Simulation summary

With r2SCAN meta-GGA, we obtain for Mg2Ga2Se5 (space group P-3m1) a bulk modulus of 29 GPa.
With r2SCAN meta-GGA, we obtain for the cobalt molybdenum nitride CoMo<sub>17</sub>N<sub>36</sub> (space group R3m) a bulk modulus of 338 GPa.
Calculations on the bismuth zinc vanadium oxide BiZn<sub>2</sub>VO<sub>6</sub> (space group P-1) with r2SCAN meta-GGA yield a bulk modulus of 83 GPa.
With r2SCAN+rVV10, we obtain for vacancy-ordered double perovskite rubidium hafnium chloride a bulk modulus of 18 GPa.
With r2SCAN meta-GGA, we obtain for shortite Na<sub>2</sub>Ca<sub>2</sub>(CO<sub>3</sub>)<sub>3</sub> a bulk modulus of 68 GPa. In experiments on it, the bulk modulus is 56.6 GPa (single crystal, single-crystal X-ray diffraction to 14 GPa).
Calculations on the Ti-Zn-Al compound Ti<sub>2</sub>Zn<sub>2</sub>Al (space group Cmmm) with r2SCAN meta-GGA yield a bulk modulus of 116 GPa.
With r2SCAN+rVV10, we obtain for the Sr-Pt-Cd compound SrPtCd<sub>2</sub> (space group Cmcm) a bulk modulus of 60 GPa.
With r2SCAN meta-GGA, we obtain for the Mn-Fe-Ga compound MnFe<sub>4</sub>Ga (space group P3m1) a bulk modulus of 140 GPa.
With r2SCAN meta-GGA, we obtain for LaGaOSe<sub>2</sub> (space group Pca2<sub>1</sub>) a bulk modulus of 56 GPa.
Calculations on W2AlB2 (space group P4/mbm) with r2SCAN meta-GGA yield a bulk modulus of 304 GPa.
With DFT (PBEsol), we obtain for the lanthanum platinum germanide LaPtGe (space group I4<sub>1</sub>md) a bulk modulus of 111 GPa. Measurements on LaPtGe (I41md) find a bulk modulus of 144 GPa (tetragonal, non-centrosymmetric ordered alpha-ThSi2 type, 300 K, high-pressure synchrotron powder XRD).
Calculations on Zr3Mn4Si4 (space group Immm) with r2SCAN meta-GGA yield a bulk modulus of 124 GPa.
With r2SCAN meta-GGA, we obtain for Ca<sub>3</sub>In<sub>2</sub>Ge<sub>3</sub>O<sub>12</sub> (space group Ia-3d) a bulk modulus of 130 GPa.
Calculations on the iron aluminum silicide FeAlSi (space group I4mm) with r2SCAN meta-GGA yield a bulk modulus of 164 GPa.
With r2SCAN+rVV10, we obtain for the indium gallium antimonide InGa<sub>2</sub>Sb<sub>3</sub> (space group Cc) a bulk modulus of 52 GPa.
With r2SCAN+rVV10, we obtain for MoTeSe (space group P-3m1) a bulk modulus of 44 GPa.